Calculated properties

formula  space group  case  functional  theoretical band gap [eV]  experimental value
GaAlN2  R3m, #160  -  GW (G0W0@PBEsol)  4.11  -
zinc-blende BP  -  +1% [111] uniaxial strain  GW (G0W0@PBEsol)  1.87  unstrained BP (F-43m): band gap 2.1 eV